Computed values

Sr2Zn (I4/mcm, No. 140) by PBEsol → elastic stiffness coefficient c33 35.37 GPa, elastic stiffness coefficient c44 6.34 GPa, directionally averaged bare plasma frequency 2.943 eV, bare in-plane plasma frequency ωp,ab 2.893 eV, c-axis Drude plasma frequency 3.041 eV, bulk resistivity × MFP, directional mean 24.47 10⁻¹⁶ Ω m²
CdGe3I8 (R-3m) by rVV10 → elastic stiffness coefficient c33 28.01 GPa, elastic stiffness coefficient c44 6.58 GPa, Γ-point frequency of the computational cell's topmost phonon branch 160.2 cm-1, formation energy referenced to the R-3m phases of GeI2 and CdI2 2.859 meV per atom, ν_VRH 0.295
LaIrGe (P6_3/mmc, No. 194) by PBEsol → elastic stiffness coefficient c33 104.1 GPa, elastic stiffness coefficient c44 34.94 GPa, ν_VRH 0.397, polycrystalline longitudinal sound velocity 3.752 km s⁻¹, isotropic aggregate VS 1.552 km s⁻¹, Debye temperature from elastic constants 185.9 K
CsSnGaCl6 (P312, No. 149) by PBEsol → elastic stiffness coefficient c33 14.45 GPa, elastic stiffness coefficient c44 5.81 GPa, ν_VRH 0.404, polycrystalline longitudinal sound velocity 2.538 km s⁻¹, isotropic aggregate VS 1.019 km s⁻¹, Debye temperature from elastic constants 106.2 K
AuCd2AlSe4 (I-42m, No. 121) by PBEsol → elastic stiffness coefficient c33 72.86 GPa, elastic stiffness coefficient c44 19.08 GPa, ν_VRH 0.378, polycrystalline longitudinal sound velocity 3.637 km s⁻¹, isotropic aggregate VS 1.609 km s⁻¹, Debye temperature from elastic constants 182.8 K
Hf4Si2CN (P-3m1) by PBEsol → elastic stiffness coefficient c33 323.4 GPa, elastic stiffness coefficient c44 146.2 GPa, ν_VRH 0.243, polycrystalline longitudinal sound velocity 5.459 km s⁻¹, isotropic aggregate VS 3.179 km s⁻¹, Debye temperature from elastic constants 427.4 K
Mg2CoAl3 (P63/mmc) by PBEsol → elastic stiffness coefficient c33 184.3 GPa, elastic stiffness coefficient c44 57.70 GPa, ν_VRH 0.253, polycrystalline longitudinal sound velocity 6.981 km s⁻¹, isotropic aggregate VS 4.017 km s⁻¹, Debye temperature from elastic constants 527.4 K
Y2HfAs3 (P-3m1) by PBEsol → elastic stiffness coefficient c33 158.4 GPa, elastic stiffness coefficient c44 86.33 GPa, directionally averaged bare plasma frequency 3.927 eV, bare in-plane plasma frequency ωp,ab 4.282 eV, c-axis Drude plasma frequency 3.098 eV, bulk resistivity × MFP, directional mean 23.02 10⁻¹⁶ Ω m²
Cu2CdCl4 (P-42m, No. 111) by GFN1-xTB (tight binding) → elastic stiffness coefficient c33 33.50 GPa, elastic stiffness coefficient c44 8.82 GPa, ν_VRH 0.363, polycrystalline longitudinal sound velocity 2.796 km s⁻¹, isotropic aggregate VS 1.296 km s⁻¹, Debye temperature from elastic constants 150.8 K
LuBiV2O8 (I-4, No. 82) by HSE06 → elastic stiffness coefficient c33 202.5 GPa, elastic stiffness coefficient c44 53.50 GPa, ν_VRH 0.326, polycrystalline longitudinal sound velocity 5.684 km s⁻¹, isotropic aggregate VS 2.887 km s⁻¹, Debye temperature from elastic constants 420.6 K
BaSrZn2SiGe (P3m1, No. 156) by PBEsol → elastic stiffness coefficient c33 69.51 GPa, elastic stiffness coefficient c44 34.08 GPa, bare in-plane plasma frequency ωp,ab 2.673 eV, c-axis Drude plasma frequency 1.087 eV, bulk resistivity × MFP, directional mean 45.62 10⁻¹⁶ Ω m², resistivity–mean free path product in the basal plane 34.23 10⁻¹⁶ Ω m²
Mg2Sc2Pt3 (R-3m, No. 166) by PBEsol → elastic stiffness coefficient c33 154.8 GPa, elastic stiffness coefficient c44 40.54 GPa, ν_VRH 0.328, polycrystalline longitudinal sound velocity 4.189 km s⁻¹, isotropic aggregate VS 2.119 km s⁻¹, Debye temperature from elastic constants 268.7 K
Cu2VTe4 (P-42m, No. 111) by rVV10 → elastic stiffness coefficient c33 33.21 GPa, elastic stiffness coefficient c44 5.18 GPa, Γ-point frequency of the computational cell's topmost phonon branch 298.3 cm-1, ν_VRH 0.347
Ti2NbCu6 (P6/mmm, No. 191) by PBEsol → elastic stiffness coefficient c33 300.0 GPa, elastic stiffness coefficient c44 51.15 GPa, ν_VRH 0.306, polycrystalline longitudinal sound velocity 5.708 km s⁻¹, isotropic aggregate VS 3.019 km s⁻¹, Debye temperature from elastic constants 427.9 K
MgRh2O6 (P-31m) by PBEsol → elastic stiffness coefficient c33 138.9 GPa, elastic stiffness coefficient c44 74.52 GPa, ν_VRH 0.289, polycrystalline longitudinal sound velocity 6.059 km s⁻¹, isotropic aggregate VS 3.298 km s⁻¹, Debye temperature from elastic constants 499.3 K
HfCrC (P3m1, No. 156) by PBEsol → elastic stiffness coefficient c33 340.0 GPa, elastic stiffness coefficient c44 10.03 GPa, maximum site-projected spin moment 0.610 μB
SnPbSi (P-3m1, No. 164) by PBEsol → elastic stiffness coefficient c33 79.38 GPa, elastic stiffness coefficient c44 16.14 GPa, ν_VRH 0.356, polycrystalline longitudinal sound velocity 3.068 km s⁻¹, isotropic aggregate VS 1.451 km s⁻¹, Debye temperature from elastic constants 154.5 K
B4AlP3As2 (R3m, No. 160) by PBEsol → elastic stiffness coefficient c33 318.6 GPa, elastic stiffness coefficient c44 72.26 GPa, ν_VRH 0.215, calculated Vickers hardness (empirical relation) 13.56 GPa, polycrystalline longitudinal sound velocity 8.147 km s⁻¹, isotropic aggregate VS 4.909 km s⁻¹
Ca4SiGe (R-3m, No. 166) by r²SCAN → elastic stiffness coefficient c33 67.98 GPa, elastic stiffness coefficient c44 32.00 GPa, ν_VRH 0.216, polycrystalline longitudinal sound velocity 5.646 km s⁻¹, isotropic aggregate VS 3.399 km s⁻¹, Debye temperature from elastic constants 357.1 K
Ta2Si (I4/mcm, No. 140) by r²SCAN → elastic stiffness coefficient c33 360.0 GPa, elastic stiffness coefficient c44 140.9 GPa, ν_VRH 0.278, polycrystalline longitudinal sound velocity 5.373 km s⁻¹, isotropic aggregate VS 2.981 km s⁻¹, Debye temperature from elastic constants 392.0 K
Hf2SiPTe2 (P-4m2, No. 115) by rev-vdW-DF2 → elastic stiffness coefficient c33 51.08 GPa, elastic stiffness coefficient c44 25.24 GPa, ν_VRH 0.216
Zr4TiGa (P4/mmm, No. 123) by PBEsol → elastic stiffness coefficient c33 133.9 GPa, elastic stiffness coefficient c44 46.32 GPa, directionally averaged bare plasma frequency 4.192 eV, bare in-plane plasma frequency ωp,ab 4.643 eV, c-axis Drude plasma frequency 3.099 eV, bulk resistivity × MFP, directional mean 10.24 10⁻¹⁶ Ω m²
HfO2 (P4_2/nmc, No. 137) by r²SCAN → elastic stiffness coefficient c33 335.7 GPa, elastic stiffness coefficient c44 20.95 GPa, ν_VRH 0.350 [expt.: HfO2 (phase not stated): Poisson's ratio 0.25 (bulk value)]
CsScCdF6 (P312, No. 149) by PBEsol → elastic stiffness coefficient c33 25.87 GPa, elastic stiffness coefficient c44 9.66 GPa, ν_VRH 0.339, polycrystalline longitudinal sound velocity 3.307 km s⁻¹, isotropic aggregate VS 1.633 km s⁻¹, Debye temperature from elastic constants 200.5 K
NiO (P4_2/mmc, No. 131) by r²SCAN → elastic stiffness coefficient c33 495.2 GPa, elastic stiffness coefficient c44 42.68 GPa, Γ-point frequency of the computational cell's topmost phonon branch 704.6 cm-1, ν_VRH 0.372, polycrystalline longitudinal sound velocity 6.794 km s⁻¹, isotropic aggregate VS 3.068 km s⁻¹ [expt.: NiO (Fm-3m): longitudinal speed of sound 6.6 km/s (293 K), transverse speed of sound 3.65 km/s (298 K); NiO (R-3m): Poisson's ratio 0.28 (single crystal, 298 K, Voigt-Reuss-Hill average of measured pseudocubic elastic constants)]
Mn3PtN (P-4m2, No. 115) by PBEsol → elastic stiffness coefficient c33 341.8 GPa, elastic stiffness coefficient c44 95.61 GPa, maximum site-projected spin moment 2.569 μB, ν_VRH 0.255, polycrystalline longitudinal sound velocity 5.399 km s⁻¹, isotropic aggregate VS 3.096 km s⁻¹
SrZrN2 (R-3m, No. 166) by PBEsol → elastic stiffness coefficient c33 344.6 GPa, elastic stiffness coefficient c44 107.8 GPa, ν_VRH 0.210, polycrystalline longitudinal sound velocity 7.283 km s⁻¹, isotropic aggregate VS 4.410 km s⁻¹, Debye temperature from elastic constants 598.1 K
RbCd2BO3Cl2 (R32) by HISS → elastic stiffness coefficient c33 22.52 GPa, elastic stiffness coefficient c44 5.07 GPa, Γ-point frequency of the computational cell's topmost phonon branch 1294 cm-1, ν_VRH 0.324, polycrystalline longitudinal sound velocity 3.450 km s⁻¹, isotropic aggregate VS 1.759 km s⁻¹
BaPtCuZn (R3m, No. 160) by PBEsol → elastic stiffness coefficient c33 94.69 GPa, elastic stiffness coefficient c44 13.51 GPa, directionally averaged bare plasma frequency 4.104 eV, bare in-plane plasma frequency ωp,ab 4.726 eV, c-axis Drude plasma frequency 2.419 eV, bulk resistivity × MFP, directional mean 19.06 10⁻¹⁶ Ω m²
ScRhGa5 (P4/mmm, No. 123) by HSE06 → elastic stiffness coefficient c33 184.0 GPa, elastic stiffness coefficient c44 50.18 GPa, ν_VRH 0.286, polycrystalline longitudinal sound velocity 4.975 km s⁻¹, isotropic aggregate VS 2.721 km s⁻¹, Debye temperature from elastic constants 352.1 K
Sc3HfSn2C2 (P3m1, No. 156) by PBEsol → elastic stiffness coefficient c33 212.9 GPa, elastic stiffness coefficient c44 68.97 GPa, ν_VRH 0.219, polycrystalline longitudinal sound velocity 5.595 km s⁻¹, isotropic aggregate VS 3.355 km s⁻¹, Debye temperature from elastic constants 425.5 K
ZnNi2AuN (P4/mmm) by PBEsol → elastic stiffness coefficient c33 229.9 GPa, elastic stiffness coefficient c44 39.82 GPa, directionally averaged bare plasma frequency 3.331 eV, bare in-plane plasma frequency ωp,ab 3.189 eV, c-axis Drude plasma frequency 3.599 eV, bulk resistivity × MFP, directional mean 13.43 10⁻¹⁶ Ω m²